DFT results

Formula & Symmetry & System & Functional & Volume [Å³ per atom] & measured \\
\hline
Mg15Tb6Fe8Ge & Fm-3m & - & DFT (PBE) & 20.5 & - \\
Ca$_{2}$Cu & Pnma, #62 & - & PET-OMat-S (machine-learned potential) & 30.1 & - \\
Bi$_{2}$CuSn & C2/m, #12 & under an applied pressure of 0.5 GPa & TPSS & 25.3 & - \\
RuSi$_{2}$ & Fm-3m, #225 & - & DFT-LDA & 14.7 & - \\
Mn$_{2}$IrCoGe$_{2}$ & P-6m2, #187 & - & AM05 & 12.9 & - \\
BaLa$_{3}$Sb$_{3}$S & P-6m2, #187 & under an applied pressure of 6 GPa & DFT (PBE) & 35.5 & - \\
Sc$_{2}$Ge$_{2}$Te$_{5}$ & P-3m1, #164 & - & rev-vdW-DF2 & 28.5 & - \\
TiGeO$_{4}$ & F-43m, #216 & - & MACE-MPA-0 (machine-learned potential) & 23.1 & - \\
LuScO$_{2}$Cl$_{2}$ & P4mm, #99 & - & PBE+D3(BJ) & 16.0 & - \\
C & R-3m, #166 & relaxed from R-3m polymorph 1 & DFT-LDA & 8.9 & C (Fd-3m): volume 5.67 Å³/atom (diffraction) \\
Ga$_{3}$NPAs & Cm, #8 & under biaxial strain of +2% in the (001) plane & DFT (PBEsol) & 17.9 & - \\
SrLi$_{4}$CTe & R3m, #160 & under an applied pressure of 3 GPa & rSCAN & 16.8 & - \\